DFT results

- monoclinic indium(II) selenide in C2/m: PBE+D3(BJ) G_Hill 18.24 GPa, isotropic Young's modulus in the Voigt–Reuss–Hill (VRH) scheme 46.12 GPa, polycrystalline Poisson's ratio ν (Hill average) 0.264
- tetragonal Fe4CoNi3 in P4mm, +1.2% biaxial strain in the (100) plane: MEAM (force field) atomic volume 11.6 A^3/atom
- HfCoNiSi2 in I-4m2, +2.4% biaxial strain in the (110) plane: PET-OMat-S (machine-learned potential) atomic volume 13.9 A^3/atom
- trigonal Sn2Ge3Si3 in P3m1: PET-OMAD-S (machine-learned potential) (remark: without LO-TO splitting) highest Γ-point phonon frequency 429 cm⁻¹
- orthorhombic SrPbHfTiO6 in Pmm2, -2.4% uniaxial strain along [100]: GGA-PBEsol hole effective mass mh* harmonically averaged over directions 0.519 m_0, strain-induced change in total energy 5.498 meV per atom, σ (uniaxial, tension positive) -5.446 GPa
- monoclinic InSb3Se2Te4 in Pm: PET-MAD-S 1.6+D3(BJ) (machine-learned potential) (remark: without LO-TO splitting) highest Γ-point phonon frequency 187 cm⁻¹
- VC in P-6m2: GGA-PBE net magnetic moment μ 0.29 μB/atom
- monoclinic caustic soda, -3% uniaxial strain along [100]: GGA-PBE atomic volume 11.1 A^3/atom [observed: unstrained NaOH (P21/m): volume 10.98 Å³/atom (diffraction)]
- tetragonal Sr2TiSnO6 in I4/m, +2.4% biaxial strain in the (001) plane, other dimensions held: optB88-vdW average electron effective mass 0.49 m_0
- hexagonal close-packed elemental ruthenium: EAM (force field) lowest ω_opt(Γ) (< 0 if imaginary) 159.4 cm⁻¹
- β-Si3N4 in P63/m: GGA-PBE (remark: doubtful: it includes the strain energy of another functional's geometry) formation energy from the elements -1.00 eV per atom [observed: formation enthalpy -828 kJ/mol (powder, 298.15 K, fluorine combustion calorimetry)]
- orthorhombic TiRu3Al6 in Amm2, at 5 GPa: GGA-PBEsol atomic volume 13.6 A^3/atom
- rutile vanadium(IV) oxide, -3.6% uniaxial strain along [001]: LDA net magnetic moment μ 0.00 μB/atom
- trigonal WSn2S3Se3 in P3m1: rev-vdW-DF2 atomic volume 22.9 A^3/atom
- tetragonal Li3AgCl3Br in I4mm, -1% uniaxial strain along [110]: GGA-PBE (remark: doubtful) longest Cl–neighbour distance in the first coordination sphere 2.942 Å
- nickel(II) aluminate spinel: PET-OMat-S (machine-learned potential) lowest ω_opt(Γ) (< 0 if imaginary) 188.2 cm⁻¹
- orthorhombic IF3 (iodine(III) fluoride) in Cmc21, +4.5% shear strain between [001] and [010]: revTPSS theoretical lowest direct bandgap 2.064 eV
- trigonal Cd2SSe in P3m1, at 2 GPa: PBE+D4 (remark: without LO-TO splitting) highest Γ-point phonon frequency 275 cm⁻¹
- hexagonal LiBaP in P-62m, +2.4% biaxial strain in the (0001) plane: GGA-PBEsol unit cell dimension a 7.734 Å, unit-cell edge length c 4.443 Å, calculated density 3.793 g/cm3, mean distance to the closest neighbouring atom 3.014 Å, distance from lithium to the closest atom in its first coordination shell 2.840 Å, longest Li–neighbour distance in the first coordination sphere 3.576 Å
- trigonal Gd2O3 (gadolinium sesquioxide) in P-3m1, on the lattice of La2O3: r²SCAN largest single-site spin moment (m_max) 6.887 Bohr magnetons
- orthorhombic HfZrO4 (hafnium zirconate) in Cmmm, -3% biaxial strain in the (001) plane: GGA-PBEsol unit cell dimension a 6.623 Å, b-axis lattice constant 6.637 Å, unit-cell edge length c 3.290 Å, calculated density 7.665 g/cm3, mean distance to the closest neighbouring atom 2.036 Å, distance from oxygen to the closest atom in its first coordination shell 2.025 Å
- trigonal In3P2As in P3m1, -1.5% biaxial strain in the (0001) plane, other dimensions held: GFN1-xTB (tight binding) strain-induced change in total energy 5.616 meV per atom, direction-averaged in-plane stress σip (positive for tension) -2.306 GPa
- rutile titanium(IV) oxide, -1.5% uniaxial strain along [001]: WC strain-induced change in total energy 2.916 meV per atom, σ (uniaxial, tension positive) -6.110 GPa
- La3BiAl2O9 in P4/mmm: MACE-MPA-0 (machine-learned potential) (remark: without LO-TO splitting) highest Γ-point phonon frequency 802 cm⁻¹
- RhCuAl4 in Cmmm, at 5 GPa: r²SCAN DOS within ~0.2 eV of EF 0.356 states/eV per atom
- zinc-blende gallium monoarsenide, +1.5% biaxial strain in the (001) plane: GFN1-xTB (tight binding) (remark: without LO-TO splitting) highest Γ-point phonon frequency 208 cm⁻¹ [observed: unstrained GaAs (F-43m): highest zone-centre phonon 269.1 cm⁻¹ (polycrystal, 295 K, micro-Raman)]
- hexagonal Be3Gd2Zn3Sb3 in P-62m: PBE+U formation energy from the elements -0.16 eV per atom
- cubic Pt2CuAu in Fm-3m: LDA DOS within ~0.2 eV of EF 0.912 states/eV per atom, Fermi velocity averaged over the Fermi surface 3.196 10⁵ m/s
- trigonal Rb4TiPtBr12 in P-3m1, +0.8% biaxial strain in the (0001) plane: CHGNet 0.3.0+D3(BJ) (machine-learned potential) atomic volume 30.9 A^3/atom
- Ag2GaAlO4 in C2/m, on the lattice of Na2GaAlO4: GGA-PBEsol average electron effective mass 0.25 m_0
- Ga4Al2SbPAs4 in C2, +1% biaxial strain in the (001) plane: GGA-PBEsol theoretical lowest direct bandgap 0.495 eV
- CdBeSSe in Pmm2: GGA-PBEsol average electron effective mass 0.18 m_0